First-principles data

r²SCAN+rVV10 run on body-centered cubic molybdenum finished: density of states within about 0.2 eV of the Fermi level = 0.560 states/eV per atom, mean Fermi velocity = 8.438 10⁵ m/s, shear modulus (Hill average) = 131.3 GPa, Young's modulus (Hill average) = 340.8 GPa, elastic constant C11 = 506.2 GPa, elastic constant C12 = 167.4 GPa; vs expt.: shear modulus = 117 GPa (297 K), Young's modulus = 324 GPa (bcc, 298 K), C11 = 460 GPa (bcc), C12 = 179 GPa (single crystal)
DFT-PBEsol run on WTiO4 [Imm2], +2.4% (001) biaxial strain finished: density of states within about 0.2 eV of the Fermi level = 0.294 states/eV per atom, energy relative to the unstrained cell = 11.53 meV/atom, mean in-plane stress, positive in tension = 4.697 GPa
DFT-PBEsol run on Mn2PtNi5 [P4/mmm] finished: density of states within about 0.2 eV of the Fermi level = 1.015 states/eV per atom, spin polarisation near the Fermi level = 10.10 %, largest spin moment on one atom = 3.172 μB
DFT-r2SCAN run on TaWC2 [Pmm2] finished: density of states within about 0.2 eV of the Fermi level = 0.596 states/eV per atom, mean Fermi velocity = 3.762 10⁵ m/s
DFT (LDA) run on PtHgIn [P3m1] finished: density of states within about 0.2 eV of the Fermi level = 0.389 states/eV per atom
DFT-PBEsol run on Fe2CoMn [R3m], -1.5% biaxial strain in (0001), no Poisson relaxation (remark: doubtful) finished: density of states within about 0.2 eV of the Fermi level = 1.443 states/eV per atom, mean Fermi velocity = 2.520 10⁵ m/s, spin polarisation near the Fermi level = -2.33 %, largest spin moment on one atom = 2.049 μB
DFT-PBE run on Mn3Co4Ni [Amm2] finished: density of states within about 0.2 eV of the Fermi level = 1.621 states/eV per atom
r²SCAN+rVV10 run on HfPtTe4 [P2/m] finished: density of states within about 0.2 eV of the Fermi level = 0.291 states/eV per atom
DFT-PBEsol run on Li2F [P-3m1], [11-20] axis strained uniaxially by -0.8% (remark: doubtful) finished: density of states within about 0.2 eV of the Fermi level = 0.134 states/eV per atom
DFT-PBE run on W3Mo2 [C2/m], +2% biaxial strain in the (010) plane, other dimensions held finished: density of states within about 0.2 eV of the Fermi level = 0.538 states/eV per atom, mean in-plane stress, positive in tension = 11.87 GPa
rSCAN run on Pb2ZrNbO6 [P4/mmm], relaxed from Pmmm finished: density of states within about 0.2 eV of the Fermi level = 0.368 states/eV per atom, energy relative to the P4/mmm structure = 0.00 meV/atom
DFT-PBE run on molybdenum mononitride (MoN) [P6_3/mmc], shear strain of +1.8% between the [1-100] and [0001] directions finished: density of states within about 0.2 eV of the Fermi level = 0.396 states/eV per atom, energy relative to the unstrained cell = 2.215 meV/atom, shear stress = 3.881 GPa
DFT (LDA) run on L12 NbZn3 finished: density of states within about 0.2 eV of the Fermi level = 0.341 states/eV per atom, mean Fermi velocity = 5.550 10⁵ m/s
DFT-r2SCAN run on LaNi2Si [R-3m], shear strain of +2.25% between the [0001] and [11-20] directions finished: density of states within about 0.2 eV of the Fermi level = 0.608 states/eV per atom, mean Fermi velocity = 4.586 10⁵ m/s, energy relative to the unstrained cell = 0.254 meV/atom, shear stress = 0.232 GPa
DFT-r2SCAN run on TiPtNi2Si4 [Pm] finished: density of states within about 0.2 eV of the Fermi level = 0.418 states/eV per atom
revPBE run on SbGa2AlN4 [P-42m] finished: density of states within about 0.2 eV of the Fermi level = 0.212 states/eV per atom
DFT (LDA) run on NdAlGe [I41md], -1.2% biaxial strain in the (001) plane finished: density of states within about 0.2 eV of the Fermi level = 3.975 states/eV per atom, spin polarisation near the Fermi level = 91.17 %, largest spin moment on one atom = 3.070 μB, energy relative to the unstrained cell = 2.256 meV/atom, mean in-plane stress, positive in tension = -1.687 GPa; vs expt.: unstrained NdAlGe (tetragonal LaPtSi type, I41md): ordered moment = 3.03 μB (for Nd, 1.5 K, single crystal neutron diffraction)
LAK run on PbGe [P6_3mc], +1.5% biaxial strain in (11-20), no Poisson relaxation finished: density of states within about 0.2 eV of the Fermi level = 0.139 states/eV per atom, energy relative to the unstrained cell = 3.987 meV/atom, mean in-plane stress, positive in tension = 1.202 GPa
optB88-vdW run on TaMoIr3Co3 [Pm] finished: density of states within about 0.2 eV of the Fermi level = 0.763 states/eV per atom, spin polarisation near the Fermi level = 10.73 %, largest spin moment on one atom = 0.456 μB
DFT-r2SCAN run on W2MoN3 [Amm2] finished: density of states within about 0.2 eV of the Fermi level = 0.504 states/eV per atom
revPBE run on Cr2AlNbSe6 [R3], +1.5% (0001) biaxial strain finished: density of states within about 0.2 eV of the Fermi level = 0.285 states/eV per atom, spin polarisation near the Fermi level = -78.56 %, largest spin moment on one atom = 2.575 μB
DFT-PBEsol run on InFeO3 [P63/mmc], -1% biaxial strain in the (0001) plane finished: density of states within about 0.2 eV of the Fermi level = 0.693 states/eV per atom, spin polarisation near the Fermi level = -80.43 %, largest spin moment on one atom = 2.407 μB, energy relative to the unstrained cell = 2.443 meV/atom, mean in-plane stress, positive in tension = -3.201 GPa
AM05 run on MnCrS2Br2, free-standing 2D crystal finished: density of states within about 0.2 eV of the Fermi level = 0.425 states/eV per atom, spin polarisation near the Fermi level = 40.91 %, largest spin moment on one atom = 3.551 μB
AM05 run on MnAu2 [I4/mmm], under 5 GPa finished: density of states within about 0.2 eV of the Fermi level = 0.311 states/eV per atom, mean Fermi velocity = 8.085 10⁵ m/s, spin polarisation near the Fermi level = -2.71 %, largest spin moment on one atom = 3.937 μB; vs expt.: MnAu2 (CaC2 type, I4/mmm) at ambient pressure: ordered moment = 3 μB (for Mn)